Within evGW0@r2SCAN, trigonal GeKSb (space group P3m1) is found to have a calculated band gap of 0.67 eV. rhombohedral CaN2Zr (space group R-3m) (under an applied pressure of 1.5 GPa) was studied in DFT (LDA), where its calculated band gap equals 0.39 eV. trigonal Mg5Se2Te4Zn (space group P3m1) was studied in r2SCAN0, where its calculated band gap equals 3.41 eV. Within HSE06+D3(BJ), 1T-HfSe2 (space group P-3m1) (+2% uniaxial strain along [0001], other dimensions held) is found to have a calculated band gap of 1.16 eV. Experimentally, unstrained HfSe2 (P-3m1) has a band gap of 1.1 eV. Within DFT-PBEsol, α2-trititanium aluminide is found to have a calculated band gap of 0.00 eV. Experiment gives it a band gap of 0 eV (metallic, no gap). monoclinic mercury selenide (HgSe) (space group C2) was studied in GW (G0W0@r2SCAN), where its calculated band gap equals 1.63 eV. Experimentally, HgSe (F-43m) has a band gap of 0.0 eV (zero-gap material). Within r2SCAN50, MgGeN2 (space group R3m) (+0.5% uniaxial strain along [0001]) is found to have a calculated band gap of 4.67 eV. In experiments on MgGeN2 (Pna21), the band gap is 4.28 eV (film, optical transmittance). Within LC-ωPBE+SOC, rhombohedral Ag3K3P2 (space group R-3m) is found to have a calculated band gap of 5.64 eV. Within DFT-HSE06, tetragonal Ba3In2O6 (space group I4/mmm) is found to have a calculated band gap of 2.10 eV. In experiments on Ba3In2O6 (I4/mmm), the band gap is 2.8 eV (tetragonal, powder). rhombohedral F3Li3MoO3 (space group R3) (under an applied pressure of 3 GPa) was studied in DFT-PBEsol, where its calculated band gap equals 4.08 eV. hexagonal AgGaY (space group P-6m2) was studied in HSEsol+SOC, where its calculated band gap equals 0.00 eV. rhombohedral NaOSY (space group R-3m) was studied in DFT-HSE06, where its calculated band gap equals 4.04 eV. Within AM05, hexagonal Ru2Si (space group P-62m) is found to have a calculated band gap of 0.00 eV. tetragonal GeLa4O4Pb3 (space group I4mm) was studied in HSE12s+SOC, where its calculated band gap equals 0.00 eV. Al3PSb2 (space group P3m1) was studied in DFT-r2SCAN, where its calculated band gap equals 0.46 eV. Within DFT-HSE06, trigonal H6IrNaPb (space group P3m1) is found to have a calculated band gap of 2.95 eV.